With PBE, we obtain for a neutral Y-on-Ga antisite in YSc2GaN4 (R3m) (32-atom cell, from the pure elements) a formation energy of -2.58 eV.
With PBEsol, we obtain for a Hg$_2$CdTe$_3$(11$\bar{2}$0) slab (No. 156) (6.9-Å-thick slab) a surface energy of 0.23 J/m2.
Calculations on a ZnO(110) slab (No. 216) (9.8-Å-thick slab) with PBE0@PBE yield a calculated band gap of 3.43 eV. Experimentally, bulk ZnO (zinc blende, F-43m) has a band gap of 3.27 eV.
With PBEsol, we obtain for a Ni$_2$Pd(11$\bar{2}$0) slab (No. 164) (6.5-Å-thick slab) a surface energy of 2.17 J/m2.
Calculations on sulfur incorporated on the nitrogen sublattice in TiN (S doping level: 25%) with PBE yield a lattice constant a of 4.450 Å, a mean distance from the doped site to its 6 nearest neighbours of 2.225 Å and a change in volume per atom of 14.97 %.
Calculations on a Sc$_4$YN$_5$(110) slab (No. 87) (15.3-Å-thick slab) with PBE (remark: doubtful: it includes the strain energy of another functional's geometry) yield a surface energy of 1.78 J/m2.
With PBE+D3(BJ), we obtain for a neutral Ge vacancy in La4InSnGe4 (P4/m) (30-atom cell) a density of states within about 0.4 eV of the Fermi level of 0.519 states/eV per atom.
With SCAN, we obtain for the (010) facet of sinoite (Si$_2$N$_2$O) (11.1-Å-thick slab) (remark: doubtful: it includes the strain energy of another functional's geometry) a surface energy of 2.27 J/m2.
With rigid-ion Morse (force field), we obtain for SnGeSi$_6$O$_{16}$ (No. 5) a volume of 14.8 Å³/atom.
Calculations on aluminum incorporated on the zinc sublattice in ordered Mg$_{0.6}$Zn$_{0.4}$O (No. 12) (1 out of 6) with PBEsol yield a calculated widest gap near the Fermi level of 2.474 eV and a calculated gap between filled and empty levels of 0.000 eV.
Calculations on TaWTe$_4$ (No. 187) with rev-vdW-DF2 yield a density of states within about 0.4 eV of the Fermi level of 0.450 states/eV per atom.
Calculations on a ZrGeO$_4$(001) slab (No. 88) (5.3-Å-thick slab) with PBE yield an electron affinity of 3.89 eV.
With LDA, we obtain for a PdCoFe$_2$(110) slab (No. 123) (3.9-Å-thick slab) (remark: doubtful: it includes the strain energy of another functional's geometry) a surface energy of 2.64 J/m2.
With HSE06, we obtain for lead incorporated on the gallium sublattice (site 1 of 3) in Al$_2$Ga$_3$As$_4$Sb (No. 8) (1 out of 9) (remark: doubtful) a net spin moment of the cell of 0.500 μB and a largest spin moment on one atom of 0.027 μB.
With MS2, we obtain for an isolated sheet of GaIn$_5$Se$_6$ (remark: doubtful: it includes the strain energy of another functional's geometry) a formation energy of -0.51 eV/atom.
With PBEsol, we obtain for a CdAg$_2$(001) slab (No. 71) (4.5-Å-thick slab) a work function of 4.30 eV.
Calculations on titanium incorporated on the vanadium sublattice in hexagonal VB$_2$ (1 out of 8) with r2SCAN+rVV10 yield a substitution energy of -0.96 eV.
Calculations on nitrogen incorporated on the oxygen sublattice (next to 1 Al and 2 Nb) in NbAlO$_4$ (No. 60) (1 out of 32) with r2SCAN yield a lattice constant a of 4.489 Å, a lattice constant b of 11.31 Å, a lattice constant c of 4.765 Å, a mean distance from the doped site to its 3 nearest neighbours of 2.045 Å and a change in volume per atom of 0.495 %.
Calculations on tantalum incorporated on the titanium sublattice (8-fold site) in Nb$_3$Ti$_7$Si$_6$ (No. 189) (Ta doping level: 14.3%) with rVV10 yield a density of states within about 0.4 eV of the Fermi level of 0.835 states/eV per atom.
Calculations on Si3GeO8 (C2/m) with PBEsol yield a formation energy of -2.52 eV/atom.
With PBEsol, we obtain for an Ag$_2$GeS$_3$(010) slab (No. 36) (3.5-Å-thick slab) a calculated band gap of 1.67 eV. Experimentally, bulk Ag2GeS3 (Cmc21) has a band gap of 2.04 eV (powder, UV-vis diffuse reflectance).
With r2SCAN, we obtain for Ga$_7$AlAs$_4$Sb$_4$ (No. 6) a volume of 25.8 Å³/atom.
Calculations on a neutral silicon vacancy in tetragonal MoSi$_2$ (supercell of 27 atoms) with PBEsol yield a mean outward shift of the defect site's first shell of neighbours of 0.006 Å and a largest shift of a host atom of 0.099 Å.
With LDA, we obtain for a TaTe$_4$(100) slab (No. 124) (6.6-Å-thick slab) a calculated band gap of 0.00 eV. In experiments on bulk TaTe4 (P4/mcc), the band gap is 0 eV (metallic, no gap).